DFT results

Calculations on HfSi5C6 [P3m1] with DFT (PBE) (remark: without LO-TO splitting) yield a highest zone-center phonon of 885 cm-1.
Calculations on hexagonal AgInSn2 [No. 187] (-1% axial strain in the [11-20] direction) with PET-OMat-S (machine-learned potential) yield a volume of 27.0 Å³/atom.
With PBE+D3(BJ), we obtain for tetragonal CuIn2AsS2 [No. 119] (remark: doubtful: differences from other cells or methods may come from unequal k-meshes, smearings or other settings) a lowest optical phonon at the zone centre (negative if imaginary) of 42.52 cm⁻¹.
Calculations on hexagonal Ga6N5P [No. 187] with PBE+D3(BJ) (remark: doubtful) yield a lattice constant c of 20.69 Å.
With PBE0@PBE, we obtain for monoclinic GeSi3O8 [No. 10] a calculated band gap of 6.67 eV.
With BLYP, we obtain for orthorhombic NiSn [No. 62] (-1.5% axial strain in the [001] direction) a density of states within about 0.2 eV of the Fermi level of 0.285 states/eV per atom.
With DFT (PBE), we obtain for orthorhombic SrPbZr2O6 [No. 25] a lattice constant a of 4.147 Å, a lattice constant b of 8.328 Å, a lattice constant c of 4.264 Å, a density of 6.465 g/cm³, a mean distance to the nearest neighbour of 2.155 Å and a shortest distance from O to its first shell of neighbours of 1.988 Å.
With HSE06 hybrid DFT, we obtain for InGaSe2 [R3m] a calculated band gap of 1.27 eV.
When Fe0.25Co0.25Ni0.25Pd0.25 (alloy, Fm-3m) is measured, the saturation moment per atom is 1.458 μB (50 K, isothermal magnetization curve). With DFT (PBEsol), we obtain for orthorhombic FeCoPdNi [No. 47] a magnetic moment of 1.41 μB/atom.
With PET-MAD-S 1.6 (machine-learned potential), we obtain for tetragonal Ba3Zr3In2N2 [No. 115] (remark: without LO-TO splitting) a highest zone-center phonon of 598 cm-1.
Calculations on chalcopyrite MgSiN2 [I-42d] with DFT (PBEsol) yield a volume of 10.6 Å³/atom.
With DFT (PBE), we obtain for cubic NiCo2Ge [No. 225] a magnetic moment of 0.60 μB/atom.
Calculations on tetragonal Cs2PbSnBr6 [No. 123] with DFT (PBE) yield a volume of 42.4 Å³/atom.
Calculations on orthorhombic Cu12Sn3Sb [No. 25] (+1.5% equibiaxial strain in (001)) with r2SCAN meta-GGA yield a longest distance from Cu to its first shell of neighbours of 2.942 Å and a strain normal to the (001) plane of -2.523 %.
With WC, we obtain for rhombohedral CsLiClBr [No. 160] a hole mass (harmonic mean over directions) of 1.421 m_e, an elastic constant C11 of 16.27 GPa, an elastic constant C12 of 19.28 GPa, an elastic constant C13 of 14.51 GPa and an elastic constant C33 of 43.70 GPa.
Calculations on ZnSn2GeO4 [Cm] with DFT (PBE) yield a volume of 17.1 Å³/atom.
With DFT (PBEsol), we obtain for Ni6SiS2 [I4mm] a density of 6.964 g/cm³, a mean distance to the nearest neighbour of 2.249 Å, a lattice constant a of 3.469 Å, a lattice constant c of 17.61 Å and a mean distance from the S site to its first shell of neighbours of 2.297 Å.
Calculations on hexagonal ZrNbN2 [No. 187] (+3% equibiaxial strain in (0001)) with r2SCAN meta-GGA yield a density of states within about 0.2 eV of the Fermi level of 0.479 states/eV per atom, a mean Fermi velocity of 4.024 10⁵ m/s, an energy relative to the unstrained cell of 38.25 meV/atom and a mean in-plane stress, positive in tension of 16.83 GPa.
Calculations on tetragonal CsNaPb2I6 [No. 123] with PBE0 yield a calculated band gap of 2.60 eV.
Calculations on orthorhombic AuSbSSe [No. 38] (external pressure of 1 GPa) with PW91 yield a density of states within about 0.2 eV of the Fermi level of 0.237 states/eV per atom and a mean Fermi velocity of 8.071 10⁵ m/s.
With LAK, we obtain for orthorhombic Co3Ni2Si10 [No. 71] (-3% equibiaxial strain in (001)) a density of states within about 0.4 eV of the Fermi level of 0.190 states/eV per atom.
Experiment gives CaF2 (Fm-3m) a volume of 13.59 Å³/atom (diffraction). With PET-MAD-S 1.6+D3(BJ) (machine-learned potential), we obtain for CaF2 [P42/mnm] a volume of 15.8 Å³/atom.
Calculations on an atomically thin sheet of ScSb3Te6 with DFT (PBEsol) (remark: doubtful) yield an electron affinity of 4.56 eV.
In the lab, Cd (P63/mmc) shows a volume of 21.59 Å³/atom (diffraction). With DFT (PBE), we obtain for Cd [Fm-3m] (remark: doubtful) a volume of 22.6 Å³/atom.